Calculated properties

PBE+D3(BJ) gives a nanosheet of monoclinic SnPtSe₄ [C2/c, No. 15] (1 layer) a calculated minimum direct energy gap of 1.436 eV. PBEsol predicts that a (001)-oriented surface of scheelite-type thorium germanate (5.7 Å film) has a calculated minimum direct energy gap of 3.699 eV. revPBE predicts that a (101̄0)-oriented surface of 2H-gallium phosphide (13.4 Å film) has a calculated minimum direct energy gap of 1.508 eV. In experiments on GaP (wurtzite, P63mc), the band gap is 2.13 eV (nanostructure, 4 K). PBE+D4 predicts that a nanosheet of 2H beta-gallium selenide (1 layer) has a calculated minimum direct energy gap of 2.165 eV. In the lab, bulk GaSe (P63/mmc) shows a smallest direct gap of 1.97 eV (powder, diffuse reflectance). HSE06@PBE gives a (100)-oriented surface of monoclinic Te₅Se [P2, No. 3] (17.4 Å film) a calculated minimum direct energy gap of 1.042 eV. PBE gives the (11-20) surface of KSrCO3F [P-6m2] (13.1 Å film) a calculated minimum direct energy gap of 3.624 eV. When bulk KSrCO3F (P-6m2) is measured, the optical gap is 6.36 eV (single crystal, UV transmission cut-off wavelength). HSE06@PBE predicts that a nanosheet of monoclinic SnGeSSe [P2₁/m, No. 11] (2 layers) has a calculated minimum direct energy gap of 1.522 eV. PBE+D3 gives rhombohedral InSe (indium monoselenide) [R3m, No. 160] a calculated minimum direct energy gap of 0.316 eV. Experiment gives InSe (R3m) a smallest direct gap of 1.35 eV (rhombohedral). HSE06@PBE gives ZnTe [P63mc] a calculated minimum direct energy gap of 2.265 eV. Experimentally, ZnTe (cubic, F-43m) has a band gap of 2.26 eV (300 K). HSE06@PBE predicts that the (110) surface of Rb3BrI2 [P4/mmm] (12.1 Å film) has a calculated minimum direct energy gap of 4.325 eV. PBEsol predicts that a (100)-oriented surface of tetragonal GeSiO₄ [P4̄2₁m, No. 113] (6.5 Å film) has a calculated minimum direct energy gap of 2.710 eV. HSE06@PBE gives a (110)-oriented surface of CdTe (cadmium telluride) (9.2 Å film) a calculated minimum direct energy gap of 2.170 eV. Experiment gives bulk CdTe (zincblende, F-43m) a band gap of 1.4 eV. HSE06@PBE predicts that the (010) surface of monoclinic Ga2S3 [Cc] (9.8 Å film) has a calculated minimum direct energy gap of 2.830 eV. Experiment gives bulk Ga2S3 (Cc) a band gap of 3.2 eV. PBEsol predicts that a (112̄0)-oriented surface of rhombohedral GaBAsSb [R3m, No. 160] (7.7 Å film) has a calculated minimum direct energy gap of 0.914 eV. PBEsol gives the (0001) surface of 4H-Ge [P63/mmc] (6.7 Å film, hydrogen-capped) a calculated minimum direct energy gap of 0.705 eV. TPSS gives a (100)-oriented surface of tetragonal In₂Ga₃PAs₄ [I4̄m2, No. 119] (8.2 Å film) a calculated minimum direct energy gap of 1.187 eV. HSE06@PBE predicts that the (110) surface of CaMgGe [F-43m] (4.8 Å film) has a calculated minimum direct energy gap of 1.014 eV. HSE06 gives a film with its surfaces parallel to the (001) planes of NaAsF₆ (sodium hexafluoroarsenate) (about 8 Å thick (on the ordered crystal's own axes), with Br for the outermost F) a calculated minimum direct energy gap of 4.509 eV. HSE06@PBE predicts that a (112̄0)-oriented surface of hexagonal CdS (cadmium sulfide) [P6₃/mmc, No. 194] (11.5 Å film) has a calculated minimum direct energy gap of 2.261 eV. Experimentally, bulk CdS (P63mc) has a band gap of 2.5 eV (298 K). HSE06@PBE predicts that scheelite-type yttrium arsenate has a calculated minimum direct energy gap of 6.035 eV. PBEsol predicts that the (11-20) surface of Ba2Ag2PBi [P-6m2] (4.7 Å film) has a calculated minimum direct energy gap of 0.754 eV. HSE03 predicts that a nanosheet of rhombohedral bismuth selenide (3 layers) has a calculated minimum direct energy gap of 0.679 eV. In the lab, Bi2Se3 (tetradymite-type layered, R-3m) shows an optical gap of 0.58 eV (few layers, film, 4 layers, optical absorption). r2SCAN+rVV10 predicts that a nanosheet of monoclinic PbSn₂O₃ [P2₁/m, No. 11] (2 layers) has a calculated minimum direct energy gap of 2.449 eV. r2SCAN+D4 predicts that InGaSSe [R3m] has a calculated minimum direct energy gap of 0.969 eV.